{"formula": "InN", "case": "(110) thin film, about 11 Å thick", "xc": "DFT-PBEsol", "theoretical band gap [eV]": 0.43}
{"formula": "Li₂CO₃", "sg": "P2₁/m", "xc": "HSE06@PBE", "theoretical band gap [eV]": 7.07, "observed": "Li2CO3 (C2/c): optical gap 7.5 eV (roughly, between 7.1 and 7.6 eV by the onset's assumed shape, at 295 K, by reflection electron energy loss spectroscopy)"}
{"formula": "BaSrHf2O6", "sg": "P4/mmm", "xc": "DFT-HSE06", "theoretical band gap [eV]": 5.13}
{"formula": "Ga₅InP₃As₃", "sg": "Cm", "xc": "HSE06@PBE", "theoretical band gap [eV]": 1.47}
{"formula": "NiPdSi₂", "sg": "Pmc2₁", "case": "(010) slab, 5.9 Å film", "xc": "DFT-PBEsol", "theoretical band gap [eV]": 0.00}
{"formula": "rock-salt PbTe", "case": "(001) slab, 9.7 Å film", "xc": "DFT-HSE06", "theoretical band gap [eV]": 1.19, "observed": "bulk PbTe (rock salt, Fm-3m): band gap 0.19 eV (4 K, earlier experiment)"}
{"formula": "GeSi₃", "sg": "Cmcm", "case": "(110) slab, 19.0 Å film, hydrogen-capped", "xc": "HSE06@PBE", "theoretical band gap [eV]": 1.31}
{"formula": "HfZrTi6O16", "sg": "P1", "xc": "GFN1-xTB (tight binding)", "theoretical band gap [eV]": 2.15}
{"formula": "Ag2In3", "sg": "P-3m1", "case": "(10-10) surface, 8.3 Å film", "xc": "PW91", "theoretical band gap [eV]": 0.00}
{"formula": "CaF2-type CoSi₂", "case": "(111) slab, 9.3 Å film", "xc": "DFT-PBEsol", "theoretical band gap [eV]": 0.00}
{"formula": "SnGe₂Se₃", "sg": "P3m1", "case": "(112̄0) slab, 4.0 Å film", "xc": "DFT-PBEsol", "theoretical band gap [eV]": 0.97}
{"formula": "cotunnite-type BaH₂", "case": "(010) slab, 6.2 Å film", "xc": "PBE0", "theoretical band gap [eV]": 3.96}